ordered Na0.5Li0.5NbO3 (Cmmm) / PBE (remark: doubtful) / directionally averaged hole effective mass (harmonic mean): 1.732 m₀
HgS (P63/mmc) / PBE+D3(BJ) / ρ: 9.130 g/cm³ / average nearest-neighbor distance: 2.768 Å / cell parameter a: 3.839 Å / c lattice constant: 6.630 Å / smallest separation between any mercury atom and another atom: 2.768 Å [experiment: HgS (phase not stated): density = 8.1 g/cm³ (given as specific gravity)]
CdHgAsCl (P3m1) / LDA / E_form: -0.29 eV/atom
LaRu3Si2 (P6/mmm) / PBEsol / volume: 16.3 Å3/atom [experiment: LaRu3Si2 (P63/m): volume = 16.55 Å³/atom (diffraction)]
Cd3Al2SiO8 (Cm) / SevenNet-0 (machine-learned potential) / volume: 11.6 Å3/atom
ordered ReSe0.5Te1.5 (P3m1) / rev-vdW-DF2 / density of states within about 0.2 eV of the Fermi energy: 0.939 states/eV per atom / spin polarisation of the electronic states near the Fermi level: 11.90 %
ordered Ti0.5Zr0.5O2 (P-4m2) / SevenNet-0 (machine-learned potential) / E_form: -3.09 eV/atom [experiment: ZrTiO4 (Pbcn): formation enthalpy = -2024.1 kJ/mol (298 K)]
SrFe2ZrO6 (P4/mmm), at 12 GPa / PBEsol / ΔV/V0: -5.731 %
TaNb2VO10 (Pm), at 3 GPa / PBE / directionally averaged hole effective mass (harmonic mean): 2.368 m₀
YAlO3 (Imma) / PBE / E_form: -3.27 eV/atom [experiment: YAlO3 (perovskite, Pnma): formation enthalpy = -1813.4 kJ/mol (298 K)]
Cd6HgTe7 (R3m), +1.5% uniaxial strain along [0001] / RPBE / calculated lowest direct bandgap: 0.318 eV
t-HfO2 / optB88-vdW / K0: 186 GPa [experiment: HfO2 (PbCl2 type, Pnma): bulk modulus = 340 GPa]
Pb3SnHf2O9 (P4/mmm) / PBEsol0 / calculated lowest direct bandgap: 4.176 eV
Sc2Sn2S5, freestanding sheet / WC / E_vac − E_VBM: 5.69 eV
TiRu3Al6 (Amm2), +1% biaxial strain in the (010) plane / PBEsol / calculated bandgap energy: 0.00 eV
SrPbTi2O6 (Pmm2) / SevenNet-0 (machine-learned potential) (remark: doubtful: it relaxed to a cell whose proportions differ from the given one's by over 8%) / K0: 55 GPa
Nb4TiCN4 (R3m) / PET-OMat-S (machine-learned potential) (remark: without LO-TO splitting) / maximum zone-center phonon frequency (no LO-TO splitting): 653 cm^-1
CuCl2, sheet, +0.5% biaxial strain in its plane / PBE / average nearest-neighbor distance: 2.285 Å / thickness d from the bottommost to the topmost atom: 2.736 Å / shortest Cu–X distance (X in the first shell): 2.285 Å / first-shell Cu bond distance (max.): 2.285 Å
CoNi2Cu (P2/m), -1.2% biaxial strain in the (010) plane / PBE / calculated bandgap energy: 0.00 eV
ordered GaTe0.25Se0.25S0.5 (P3m1) / LDA / volume: 23.6 Å3/atom
BiI (P63/mmc) / HSE06 / calculated bandgap energy: 0.00 eV [experiment: BiI (C2/m): band gap = 0.14 eV (ARPES on cleaved)]
HgBa2FeO4 (P4/mmm) / PBEsol / ρ: 6.809 g/cm³ / average nearest-neighbor distance: 2.229 Å / cell parameter a: 3.897 Å / c lattice constant: 9.558 Å / avg. NN distance at the Fe site (4 neighbors): 1.903 Å
Ba2WTeO8 (I-4) / r2SCAN (remark: doubtful) / directionally averaged hole effective mass (harmonic mean): 3.698 m₀
ordered GaAs0.2Sb0.8 (Imm2) / PBE / volume: 28.7 Å3/atom
α-MnTe, +0.5% uniaxial strain along [1-100] / PBE / Fermi-surface average of vF: 2.848 10⁵ m/s / maximum spin magnetic moment on a single atom: 3.862 μ_B / strain energy: 0.000 meV/atom / uniaxial stress (tension positive): 0.283 GPa [experiment: unstrained MnTe (NiAs type, P63/mmc): ordered moment = 5 μB (for Mn)]
ordered In0.25Ga0.25Al0.5N (P3m1) / HSE06 / calculated bandgap energy: 2.31 eV
NaLiTaNbO6 (R3), +1% biaxial strain in the (10-10) plane / PBE0@PBE / calculated bandgap energy: 5.75 eV
trigonal Te (P3121), +0.75% biaxial strain in the (0001) plane / r2SCAN+D3(BJ) (remark: without LO-TO splitting) / maximum zone-center phonon frequency (no LO-TO splitting): 139 cm^-1 [experiment: unstrained Te (crystalline tellurium, P3121): highest zone-centre phonon = 142 cm⁻¹ (Raman scattering)]
TiMo3N4 (P-6m2) / PET-MAD-S 1.6 (machine-learned potential) / K0: 259 GPa
Hf2S3O (P21), +1.2% biaxial strain in the (001) plane / PBE / volume: 19.4 Å3/atom
rock-salt AgF, +1.2% uniaxial strain along [001] / LDA (remark: without LO-TO splitting) / maximum zone-center phonon frequency (no LO-TO splitting): 224 cm^-1 [experiment: unstrained AgF (Fm-3m): zone-centre TO phonon = 176 cm⁻¹ (low temperature)]
InGaAlP3 (Imm2) / PET-OMAD-S (machine-learned potential) / arithmetic mean of the Voigt and Reuss shear moduli: 36.39 GPa / Young's modulus E in the Hill approximation: 93.89 GPa / Poisson's ratio (Voigt–Reuss–Hill average): 0.290 / Vickers hardness HV from an empirical formula: 5.495 GPa / vL (polycrystal): 5.655 km s⁻¹ / aggregate shear-wave velocity VS: 3.075 km s⁻¹